{"compound": "SrPbTeO6", "space_group": "P312", "method": "DFT-r2SCAN", "B_0 [GPa]": 91}
{"compound": "Zr2RuPt3Si4", "space_group": "P-4m2", "system": "at p = 10 GPa", "method": "DFT-PBEsol", "DOS within ~0.2 eV of E_F [states/eV per atom]": 0.329}
{"compound": "As4Te2S", "space_group": "R-3m", "method": "rVV10", "Hill-averaged shear modulus G_H [GPa]": 24.48, "Hill Young's modulus E_H [GPa]": 61.32, "C11 [GPa]": 102.9, "C12 [GPa]": 28.15, "C13 [GPa]": 28.17, "C33 [GPa]": 38.96}
{"compound": "CoNi2Cu2", "space_group": "Imm2", "method": "DFT-PBEsol", "net spin moment [μ_B/atom]": 0.5}
{"compound": "Ba2ScAl3O8", "space_group": "P3", "method": "revTPSS", "remark": "doubtful: it includes the strain energy of another functional's geometry", "formation energy [eV per atom]": -3.1}
{"compound": "FePd2Au", "space_group": "P4/mmm", "system": "moments aligned in the same direction", "method": "DFT-r2SCAN", "net spin moment [μ_B/atom]": 1.0}
{"compound": "B6NSb5", "space_group": "Pmm2", "method": "DFT-HSE06", "remark": "doubtful: the k-points may have missed a band edge, or a crossing of bands", "calculated electronic band gap [eV]": 0.2}
{"compound": "C4H16Cl4FeN2", "space_group": "P2_1/c", "system": "at p = 1.5 GPa", "method": "HSE06+D3(BJ)", "maximum spin magnetic moment on a single atom [μB]": 3.589}
{"compound": "NbMoTi2O8", "space_group": "C222", "system": "-4.5% isotropic strain within the (001) plane", "method": "DFT (LDA)", "spin polarization ratio near the Fermi energy [%]": 23.60, "maximum spin magnetic moment on a single atom [μB]": 0.956}
{"compound": "lanthanum hexaboride (LaB6)", "space_group": "P4/mmm", "system": "in the unit cell of PuB6", "method": "HISS", "DOS within ~0.4 eV of E_F [states/eV per atom]": 0.105}
{"compound": "TiMnRuAl", "space_group": "F-43m", "system": "tetrahedral magnetic structure", "method": "DFT-PBEsol", "unit cell dimension a [Å]": 5.969, "density [g/cm³]": 7.211, "mean nearest-neighbour distance [Å]": 2.585}
{"compound": "AuAs3O8", "space_group": "C2/m", "method": "DFT-r2SCAN", "density [g/cm³]": 5.280, "mean nearest-neighbour distance [Å]": 1.732, "unit cell dimension a [Å]": 8.083, "cell parameter along the b axis [Å]": 5.230, "c-axis length [Å]": 8.276, "β (conventional cell) [degrees]": 98.73}
{"compound": "Ba4NiP", "space_group": "P2/m", "system": "in the unit cell of Ba4PtP", "method": "DFT-r2SCAN", "mean nearest-neighbour distance [Å]": 3.106, "average nearest-neighbor distance at the 6-coordinate Ni site [Å]": 3.144}
{"compound": "TiGe2", "space_group": "I4/mmm", "method": "SCAN+rVV10", "formation energy [eV per atom]": -0.4}
{"compound": "MgYNi4", "space_group": "F-43m", "system": "+1% strain applied along the [110] axis", "method": "PET-OMat-S (machine-learned potential)", "volume [Å3/atom]": 14}
{"compound": "Ag2CuF4", "space_group": "Cmce", "system": "-0.5% isotropic strain within the (001) plane", "method": "DFT-HSE06", "maximum spin magnetic moment on a single atom [μB]": 0.767}
{"compound": "gamma-MoNi3", "system": "-2.4% isotropic strain within the (010) plane", "method": "PBEsol+DMFT", "largest paramagnetic-state d-shell local moment at long times [μB]": 0.172, "largest instantaneous d-shell magnetic moment [μB]": 1.788, "quasiparticle mass enhancement": 1.333}
{"compound": "TlIF6", "space_group": "R-3m", "method": "DFT-PBEsol", "m_e* [m₀]": 1.31}
{"compound": "CuAuInAlTe4", "space_group": "I-4", "system": "+0.8% biaxial strain in the (110) plane", "method": "optPBE-vdW", "strain-induced change in total energy [meV atom⁻¹]": 0.868, "average in-plane stress (σ_xx + σ_yy)/2 (tensile > 0) [GPa]": 0.589}
{"compound": "rhodium (Rh)", "space_group": "R-3m", "system": "at p = 3 GPa", "method": "DFT-r2SCAN", "calculated electronic band gap [eV]": 0.0, "experiment": "Rh (Fm-3m) at ambient pressure: band gap = 0 eV (a metal, no gap)"}
{"compound": "Pt5Cu2Al7", "space_group": "Cmmm", "system": "-0.8% isotropic strain within the (001) plane", "method": "DFT-r2SCAN", "largest Cu–ligand distance in the first coordination shell [Å]": 2.877, "out-of-plane strain ε_⊥ for the (001) orientation [%]": 1.056}
{"compound": "IrCu4Ag", "space_group": "P3m1", "system": "+2% strain applied along the [11-20] axis", "method": "DFT-HSE06", "calculated electronic band gap [eV]": 0.0}
{"compound": "ScBi3Ru2O9", "space_group": "C2/m", "method": "DFT-HSE06", "remark": "doubtful: it includes the strain energy of another functional's geometry", "formation energy [eV per atom]": -1.2}
{"compound": "zircon gadolinium vanadate", "system": "-1.6% strain applied along the [001] axis", "method": "MACE-MPA-0+D3(BJ) (machine-learned potential)", "volume [Å3/atom]": 14, "experiment": "unstrained GdVO4 (I41/amd): volume = 13.63 Å³/atom (diffraction)"}